Crystal & Symmetry & Case & Method & Calculated bandgap energy [eV] & expt. \\
\hline
HfGe(110) surface & Cmcm & thickness t = 10.4 Å & HSE06 & 0.0 & bulk HfGe (Pnma): band gap 0 eV (metallic, no gap) \\
Ag9Cu & P4/m & - & HSE12 & 0.0 & - \\